Simulation summary

When CoLuC2 (space group Amm2) is calculated with PBE, the lattice constant a is 3.458 Å, the lattice constant b is 4.479 Å, the lattice constant c is 5.943 Å, the density is 9.306 g/cm³ and the mean distance to the nearest neighbour is 1.816 Å. In the lab, it shows a = 3.423, b = 4.489, c = 5.992 Å (orthorhombic CeNiC2-type, 298 K, Amm2 setting, single crystal XRD, on the paper's own axes).
When WMo3N4 (space group P-1) is calculated with r2SCAN, the lattice constant a is 2.846 Å, the lattice constant b is 4.943 Å, the lattice constant c is 6.356 Å, the density is 10.95 g/cm³ and the mean distance to the nearest neighbour is 2.157 Å.
We ran PBE on CrTaCN (space group Pmm2) (at 4 GPa) (remark: doubtful) and found that its lattice constant a is 2.762 Å, its lattice constant b is 2.858 Å, its lattice constant c is 4.885 Å, its density is 11.15 g/cm³, its mean distance to the nearest neighbour is 2.123 Å and its mean distance from the Cr site to its 6 nearest neighbours is 2.114 Å.
We ran LDA on CuAu-ordered Ga0.5Al0.5As (space group P-4m2) and found that its lattice constant a is 3.974 Å, its lattice constant c is 5.612 Å, its density is 4.620 g/cm³, its mean distance to the nearest neighbour is 2.432 Å, its shortest distance from As to its first shell of neighbours is 2.432 Å and its longest distance from As to its first shell of neighbours is 2.433 Å.